Calculated properties

MACE-MPA-0 (machine-learned potential) gives TaNbN2 (C2/m) (+3% biaxial strain in the (001) plane) a V/N of 11.2 Å^3/atom.
PBEsol predicts that tetragonal TaSbO5 (I4mm) (P = 5 GPa) has a V/N of 17.7 Å^3/atom.
MACE-MPA-0 (machine-learned potential) gives trigonal copper scandium gallium oxide Cu2ScGaO4 (P312) a V/N of 12.3 Å^3/atom.
PBE gives orthorhombic indium gallium aluminum phosphide InGaAlP3 (Imm2) (+3% biaxial strain parallel to (001)) a V/N of 23.4 Å^3/atom.
PBE+D3 gives La6ZnPbC2 (P4/mmm) a V/N of 28.1 Å^3/atom.
PBE+U gives GdRh2As2 (P4/nmm) a V/N of 18.1 Å^3/atom.
In experiments on Na3As (P63/mmc), the volume is 25.17 Å³/atom (diffraction). PBEsol gives hexagonal trisodium arsenide (Na3As) (P63/mmc) a V/N of 24.7 Å^3/atom.
In experiments on unstrained LaAlO3 (Pm-3m), the volume is 11.11 Å³/atom (diffraction). r2SCAN+D4 gives cubic lanthanum aluminium oxide (Pm-3m) (+1.6% biaxial strain parallel to (001)) a V/N of 11.0 Å^3/atom.
PBE+U predicts that orthorhombic calcium manganese vanadium oxide CaMn2V2O7 (Cmc21) has a V/N of 11.2 Å^3/atom.
PET-MAD-S 1.6+D3(BJ) (machine-learned potential) predicts that tetragonal SnSiO4 (P-421m) has a V/N of 9.8 Å^3/atom.
PBE gives MgCr4O8 (F-43m) a V/N of 11.1 Å^3/atom.
r2SCAN gives hexagonal tungsten molybdenum nitride W3Mo5N8 (P-6m2) (P = 4 GPa) a V/N of 10.0 Å^3/atom.
When MnPtSb (F-43m) is measured, the volume is 19.81 Å³/atom (diffraction). PBEsol gives MnPtSb (P42/mmc) a V/N of 19.9 Å^3/atom.
PBE+D3(BJ) gives rhombohedral In2NCl (R3m) a V/N of 22.3 Å^3/atom.
PET-OMat-S (machine-learned potential) predicts that rhombohedral Ge2SSe (R-3m) has a V/N of 21.4 Å^3/atom.
As measured, unstrained CrP (Pnma) has a volume of 12.47 Å³/atom (diffraction). PBE predicts that MnP-type chromium(III) phosphide (-3% biaxial strain parallel to (100)) has a V/N of 11.7 Å^3/atom.